RuCo3Si8 (space group R-3m) (+2.4% biaxial strain in the (0001) plane) was studied in SevenNet-0 (machine-learned potential), where its E$_{strain}$ equals 4.312 meV per atom and its direction-averaged in-plane stress σ$_{ip}$ (positive for tension) equals 1.981 GPa. SiGe (space group Pmm2) (+0.8% (001) biaxial strain) was studied in GGA-PBE, where its maximum distance from Ge to its first-shell neighbors equals 2.488 Å and its lattice strain perpendicular to the (001) planes equals -0.566 %. Within r²SCAN, Co$_{2}$SrBa$_{3}$O$_{6}$ (space group Cc) is found to have a largest local magnetic moment (spin contribution) of 2.490 μ_B. Within HSE06@PBE, a 2D form of Hf$_{4}$Se$_{3}$S$_{5}$ (biaxially strained in plane by +2.4%) is found to have a calculated minimum direct band gap of 1.856 eV. Experiment gives BaZnOS (Cmcm) a volume of 19.47 Å³/atom (240 K, diffraction). BaZnOS (barium zinc oxysulfide) (space group Cmcm) was studied in r²SCAN+D3(BJ)-ATM, where its V/N equals 19 A^3/atom. Experimentally, MnGa2S4 (I-4) has a = 5.46 Å (single crystal, X-ray diffraction). Experimentally, MnGa2S4 (α, C2/c) has a density of 3.6 g/cm³ (X-ray density). Within GGA-PBE, MnGa2S4 (space group I-4) is found to have a theoretical density of 3.401 g/cm3, an average nearest-neighbor distance of 2.338 Å, an a-axis lattice constant of 5.484 Å, a c-axis length of 10.48 Å and an average nearest-neighbor distance at the 4-coordinate Mn site of 2.411 Å. In experiments on Ni (Fm-3m), the volume is 10.94 Å³/atom (293 K, diffraction). Within ADP (force field), hcp nickel (space group P6$_{3}$/mmc) is found to have a V/N of 11 A^3/atom. InAu$_{2}$ (space group Amm2) was studied in GGA-PBE, where its E$_{f}$ equals -0.1 eV/atom.